[DFT (LDA)] SnCdS₂ (space group R3̄m): cell volume per atom = 21.4 A^3/atom
[DFT-r2SCAN] NbAs (space group I4₁md): cell volume per atom = 17.6 A^3/atom [measured: volume = 17.39 Å³/atom (diffraction)]
[DFT (LDA)] ZnGd (space group Pm3̄m): cell volume per atom = 21.3 A^3/atom [measured: volume = 23.68 Å³/atom (diffraction)]
[PET-OMAD-S (machine-learned potential)] Pb₃C₂Ge (space group P3m1), at 2 gigapascals: cell volume per atom = 21.4 A^3/atom
[PET-OMat-S (machine-learned potential)] Hg4Cr2As3I3 (space group Pm), +1.5% biaxial strain in the (100) plane: cell volume per atom = 33.7 A^3/atom
[MS2] rhombohedral Sb, +1% strain applied along the [112̄0] axis: cell volume per atom = 29.4 A^3/atom [measured: unstrained Sb (R-3m): volume = 29.96 Å³/atom (4 K, diffraction)]
[PET-OMat-S (machine-learned potential)] Fe₂PtPdNi₄ (space group Amm2): cell volume per atom = 12.4 A^3/atom
[EAM (force field)] L12 AgAu3 (space group Pm-3m), +1.5% biaxial strain in the (001) plane: cell volume per atom = 16.9 A^3/atom
[DFT (LDA)] stannite Cu₂CdSnSe₄ (space group I4̄2m): cell volume per atom = 23.5 A^3/atom [measured: volume = 24.26 Å³/atom (diffraction)]
[PET-MAD-S 1.6 (machine-learned potential)] CaSnH₄ (space group P6̄m2) (remark: doubtful: it relaxed to a cell whose proportions differ from the given one's by over 8%): cell volume per atom = 11.1 A^3/atom
[DFT-PBEsol] TiVO4 (space group Cmmm): cell volume per atom = 10.1 A^3/atom
[DFT-PBEsol] GeSi₂N₄ (space group R3m), at 8 gigapascals: cell volume per atom = 8.7 A^3/atom
[SevenNet-l3i5 (machine-learned potential)] Pt2AgCu5 (space group Cmmm), -0.75% biaxial strain in the (010) plane: cell volume per atom = 13.6 A^3/atom
[SevenNet-0 (machine-learned potential)] Ta₂O₅ (space group Pbam): cell volume per atom = 18.6 A^3/atom [measured: Ta2O5 (Pmmm): volume = 12.73 Å³/atom (diffraction)]
[r2SCAN+D4] Mg₂ZnO₃ (space group P3̄m1), +1.6% strain applied along the [0001] axis: cell volume per atom = 9.5 A^3/atom
[DFT-PBE] ScAlN₂ (space group Cm), +3% strain applied along the [001] axis: cell volume per atom = 12.5 A^3/atom
[DFT (LDA)] Cs₂AgScCl₆ (space group P4/mmm), +1.5% equibiaxial strain in (001): cell volume per atom = 27.1 A^3/atom
[revPBE+D3(BJ)] SbSeS (space group C2/m), at 0.5 gigapascals: cell volume per atom = 23.2 A^3/atom
[DFT-PBEsol] CuInPI (space group I2₁2₁2₁): cell volume per atom = 26.3 A^3/atom
[CHGNet 0.3.0 (machine-learned potential)] MgSeO₄ (space group Cmcm): cell volume per atom = 12.7 A^3/atom
[DFT-r2SCAN] PbTi₂HfO₆ (space group P4/mmm): cell volume per atom = 11.5 A^3/atom
[EAM (force field)] Fe₂Co₃Au₃ (space group Pmmm), at 16 gigapascals: cell volume per atom = 12.3 A^3/atom
[PET-MAD-S 1.6 (machine-learned potential)] quartz-type GeO₂: cell volume per atom = 13.7 A^3/atom [measured: volume = 13.53 Å³/atom (diffraction)]
[DFT (LDA)] RuCoNi₂Si₈ (space group P2/m), -2% equibiaxial strain in (001): cell volume per atom = 12.7 A^3/atom
[PBE+D4] AlGaO3 (space group Cm): cell volume per atom = 13.7 A^3/atom
[AM05+U] TiSi₂O₆ (space group C2): cell volume per atom = 15.4 A^3/atom
[DFT-PBEsol] MoFeSn (space group P63/mmc), -3% biaxial strain in the (0001) plane: cell volume per atom = 14.7 A^3/atom
[PBE+U] Bi₂Cr₂Fe₂O₉ (space group P2₁/c): cell volume per atom = 14.0 A^3/atom
[PET-OMat-S (machine-learned potential)] Ga₆P₂As₃Sb (space group P3m1): cell volume per atom = 19.6 A^3/atom
[DFT-PBE] B4P2AsSb (space group Cm): cell volume per atom = 13.9 A^3/atom
[DFT-PBEsol] Pb₃HgSnS₅ (space group I4mm): cell volume per atom = 24.4 A^3/atom
[MACE-MPA-0 (machine-learned potential)] ScZnInO₄ (space group R3m): cell volume per atom = 13.2 A^3/atom